Q: What does HSE give for hexagonal Al3GeIrSnY3 (space group P-6) (uniaxial [11-20] strain of +1.5%)?
A: The volume is 20.8 Å³/atom.

Q: What does GFN1-xTB (tight binding) give for GeBi6Te10 (space group R-3m)?
A: The volume is 29.3 Å³/atom.

Task: estimate the PET-OMAD-S (machine-learned potential) result for rhombohedral Al10MgO16 (space group R3m) (uniaxial [1-100] strain of +1.6%).
Answer: volume 9.5 Å³/atom

Q: What does PET-OMat-S (machine-learned potential) give for monoclinic ordered TiCoSi0.5Ge0.5 (space group Pm) (Pm ordered phase, 58% dissimilar pairs)?
A: The volume is 13.5 Å³/atom.

Q: What does HSE give for rhombohedral O3SnTi (space group R-3c)?
A: The volume is 11.9 Å³/atom.

Q: What does HSE give for MgCoNi3O8 (space group R-3m) (-1.5% biaxial strain in the (11-20) plane)?
A: The volume is 9.8 Å³/atom.

Task: estimate the r²SCAN+rVV10 result for trigonal Hf2S2Se4Sn (space group P3m1).
Answer: volume 24.5 Å³/atom

Q: What does HSE give for monoclinic ordered ZnS0.4Se0.2Te0.4 (space group Cm)?
A: The volume is 23.9 Å³/atom.

Q: What does r²SCAN give for alpha-niobium(IV) oxide (space group I4_1/a) ((001) biaxial strain, ε = +0.5%)?
A: The volume is 11.8 Å³/atom.
When unstrained NbO2 (I41/a) is measured, the volume is 11.72 Å³/atom (diffraction).

Task: estimate the r²SCAN+rVV10 result for tetragonal MnTa4 (space group I4/m).
Answer: volume 16.4 Å³/atom

Task: estimate the MACE-MPA-0 (machine-learned potential) result for Sr4WSnO8 (space group P4/mmm) (+3% uniaxial strain along [100]).
Answer: volume 15.3 Å³/atom

Task: estimate the MS1 result for InGa2BAs4 (space group P-4m2).
Answer: volume 21.8 Å³/atom

Q: What does r²SCAN give for IrAlO4 (space group Pmmn)?
A: The volume is 9.8 Å³/atom.

Task: estimate the rVV10 result for C6H6N2O2Te (space group P-1) (at 0.5 GPa).
Answer: volume 11.0 Å³/atom

Task: estimate the LDA+U result for EuMg5 (space group P6/mmm).
Answer: volume 25.7 Å³/atom
Experiment gives EuMg5 (P63/mmc) a volume of 28.07 Å³/atom (diffraction).

Q: What does HSE give for orthorhombic Ba2O3Zn (space group Immm) (uniaxial [100] strain of +2%)?
A: The volume is 17.7 Å³/atom.
Measurements on unstrained Ba2O3Zn (C2/c) find a volume of 17.36 Å³/atom (diffraction).

Q: What does PET-MAD-S 1.6+D3(BJ) (machine-learned potential) give for PbCd4Se5 (space group Imm2) (-4.5% uniaxial strain along [001])?
A: The volume is 30.0 Å³/atom.

Task: estimate the GGA-PBEsol result for tetragonal Cd2Ta3 (space group I4/mmm).
Answer: volume 18.7 Å³/atom

Task: estimate the PET-OMat-S (machine-learned potential) result for tetragonal silver iron disulfide (space group I-4).
Answer: volume 20.2 Å³/atom
Experimentally, AgFeS2 (I-42d) has a volume of 20.62 Å³/atom (diffraction).

Task: estimate the LDA result for cubic xenon (space group Im-3m) (at a pressure of 1.5 GPa).
Answer: volume 43.6 Å³/atom

Q: What does r²SCAN+D3(BJ) give for rhombohedral C4Cl3CoGeO4 (space group R3)?
A: The volume is 19.1 Å³/atom.

Q: What does r²SCAN give for tetragonal aluminium(II) oxide (space group P4_12_12)?
A: The volume is 15.1 Å³/atom.

Task: estimate the MACE-MPA-0 (machine-learned potential) result for Mn2RuC6P6 (space group P-31m).
Answer: volume 17.8 Å³/atom

Q: What does PET-MAD-S 1.6 (machine-learned potential) give for tetragonal As4Be2PbSn (space group I-4) (at a pressure of 3 GPa)?
A: The volume is 21.8 Å³/atom.